Simulation summary

Compound & Symmetry & System & Method & Remark & Result & observed \\
\hline
GaIn$_{4}$P$_{4}$As & No. 160 & - & GGA-PBEsol & without LO-TO splitting & highest phonon wavenumber at q = 0 (without LO–TO splitting) 352 cm-1 & - \\
wurtzite aluminum nitride & - & +3% (0001) biaxial strain, out-of-plane dimension fixed & r2SCAN+D4 & without LO-TO splitting & highest phonon wavenumber at q = 0 (without LO–TO splitting) 709 cm-1 & AlN (F-43m): highest zone-centre phonon = 646 cm⁻¹ (film, infrared spectroscopic ellipsometry) \\
rocksalt tin selenide & No. 225 & ε$_{biax}$ = +0.75% in the (001) plane & DFT-LDA & - & average volume per atom 25.9 A^3/atom & unstrained SnSe (Fm-3m): volume = 27.27 Å³/atom (diffraction) \\
Hf$_{4}$TiTa$_{5}$Si$_{6}$ & No. 143 & - & DFT-LDA & - & D(E) averaged from about 0.4 eV below to about 0.4 eV above E$_{F}$ 0.675 states/eV per atom & - \\
MoSeS (molybdenum sulfide selenide) & No. 164 & +1.6% (0001) biaxial strain, out-of-plane dimension fixed & PET-OMat-S+D3(BJ) (machine-learned potential) & - & strain energy 7.285 meV/atom; mean in-plane stress σ$_{∥}$ (positive = tensile) 3.768 GPa & - \\
Cd$_{3}$Mg$_{4}$O$_{7}$ & No. 44 & - & SevenNet-0 (machine-learned potential) & - & ΔH$_{f}$ -1.94 eV/atom & - \\
Mg$_{2}$SnGeN$_{4}$ & No. 7 & uniaxial strain ∥ [001]: +2% & PET-MAD-S 1.6 (machine-learned potential) & - & average volume per atom 13.0 A^3/atom & - \\
In$_{2}$Al$_{5}$As$_{5}$Sb$_{2}$ & No. 160 & - & PET-OMat-S (machine-learned potential) & - & lowest zone-centre optic mode frequency (negative when imaginary) 27.70 cm-1 & - \\
Ta$_{5}$MoC$_{3}$N$_{3}$ & No. 156 & uniaxial strain ∥ [11$\bar{2}$0]: +2%, transverse dimensions constant & GGA-PBEsol & - & mean nearest-neighbour distance 2.185 angstrom; min. Ta–1NN distance 2.176 angstrom; longest Ta–X distance (X = first-shell neighbor) 2.258 angstrom & - \\
SmPdGa$_{3}$ & No. 119 & - & WC & - & magnetic moment per atom 1.17 μB per atom & - \\
α-Sn & Fd-3m & - & GFN1-xTB (tight binding) & - & Voigt–Reuss–Hill shear modulus 16.06 GPa; Young's modulus E in the Hill approximation 44.15 GPa; elastic stiffness c11 74.84 GPa; elastic stiffness c12 50.69 GPa; elastic stiffness c44 19.44 GPa; ν$_{H}$ 0.375 & C11 = 70 GPa (inelastic neutron scattering data), C12 = 29 GPa (diamond), C44 = 36.2 GPa (gray tin, 300 K); Sn (body-centred tetragonal, I41/amd): Young's modulus = 55 GPa; Sn (tetragonal, I41/amd): shear modulus = 20.4 GPa (polycrystal), Poisson's ratio = 0.33 (298 K) \\
Sr$_{2}$ZrTiO$_{6}$ & No. 123 & under an applied pressure of 15 GPa & DFT-LDA & - & reciprocal of the direction-averaged inverse hole effective mass 1.171 mₑ & - \\
GeSi$_{4}$ & No. 8 & ε$_{biax}$ = -0.5% in the (100) plane & GGA-PBE & - & unit-cell parameter a 12.96 angstrom; lattice parameter b 3.892 angstrom; c-axis lattice parameter 9.525 angstrom; volumetric mass density 2.930 g/cm³; mean nearest-neighbour distance 2.373 angstrom; min. Ge–1NN distance 2.409 angstrom & - \\
Sn$_{4}$S$_{7}$Se & No. 160 & uniaxial strain ∥ [1$\bar{1}$00]: -0.75% & PET-MAD-S 1.6 (machine-learned potential) & - & strain energy 0.283 meV/atom; axial stress under uniaxial loading (tensile positive) -0.522 GPa & - \\
CoSi (cobalt monosilicide) & No. 59 & - & MACE-MPA-0 (machine-learned potential) & - & average volume per atom 11.1 A^3/atom & - \\
zeta′-Au$_{5}$Sn & - & - & PET-MAD-S 1.6 (machine-learned potential) & - & average volume per atom 18.6 A^3/atom & volume = 17.88 Å³/atom (diffraction) \\
Cd6S3Te2Se & P31m & - & GGA-PBE & without LO-TO splitting & highest phonon wavenumber at q = 0 (without LO–TO splitting) 246 cm-1 & - \\
NaGe$_{2}$ & No. 164 & - & PET-OMAD-S (machine-learned potential) & - & Voigt–Reuss–Hill shear modulus 15.37 GPa; Young's modulus E in the Hill approximation 39.67 GPa; elastic stiffness c11 85.33 GPa; elastic stiffness c12 32.68 GPa; elastic stiffness c13 16.30 GPa; elastic stiffness c33 29.32 GPa & - \\
KScSiO$_{4}$ & No. 173 & in the unit cell of KAlSiO$_{4}$ & r2SCAN meta-GGA & - & calculated energy band gap 4.94 eV & - \\
WTi$_{3}$Si$_{2}$Ge$_{2}$ & No. 25 & - & PET-OMAD-S (machine-learned potential) & without LO-TO splitting & highest phonon wavenumber at q = 0 (without LO–TO splitting) 406 cm-1 & - \\
β-stannous fluoride & No. 19 & uniaxial strain ∥ [100]: -2% & HSE06@PBE & - & calculated minimum direct band gap 4.854 eV & - \\
Fe3Co2Pd & P4/mmm & - & GGA-PBEsol & - & D(E) averaged from about 0.2 eV below to about 0.2 eV above E$_{F}$ 0.679 states/eV per atom; spin polarization near the Fermi level -55.08 %; maximum spin magnetic moment on a single atom 2.797 Bohr magnetons & - \\
Ga$_{4}$AlSbAs$_{4}$ & No. 119 & - & PBE+D3 & doubtful: the gap is so narrow that the bands may be inverted & electron effective mass m* 0.02 mₑ & - \\
GaB$_{2}$P$_{3}$ & No. 156 & - & PET-MAD-S 1.6 (machine-learned potential) & - & lowest zone-centre optic mode frequency (negative when imaginary) 113.0 cm-1 & - \\
Zn$_{2}$SeTe & No. 156 & - & DFT-LDA & - & θ$_{D}$ from the mean sound velocity 251.5 K & - \\
ZrMoRu$_{2}$N$_{2}$ & No. 99 & under an applied pressure of 8 GPa & DFT-LDA & - & D(E) averaged from about 0.2 eV below to about 0.2 eV above E$_{F}$ 0.759 states/eV per atom & - \\
HfCu$_{3}$O$_{4}$ & No. 10 & under an applied pressure of 1.5 GPa & SCAN & - & magnetic moment per atom 0.13 μB per atom & - \\
Y2GaAlN4 & P3m1 & - & r2SCAN meta-GGA & - & calculated energy band gap 1.61 eV & - \\
Ir2Ni2SiGe & P3m1 & at 2.5 GPa & GGA-PBE & - & D(E) averaged from about 0.2 eV below to about 0.2 eV above E$_{F}$ 0.595 states/eV per atom & - \\
Na$_{3}$AgS$_{2}$ & No. 72 & +1% (001) biaxial strain, out-of-plane dimension fixed & HSE06@PBE & - & calculated energy band gap 3.24 eV & - \\
gamma-TiAl & P4/mmm & - & DFT-LDA & without LO-TO splitting & highest phonon wavenumber at q = 0 (without LO–TO splitting) 318 cm-1 & - \\
BiSbSeTe$_{2}$ & - & free-standing 2D crystal, uniaxial strain ε$_{yy}$ = +4.5%, y in-plane and ⊥ shortest lattice vector & PBE+D3(BJ) & - & ionization energy 5.14 eV & - \\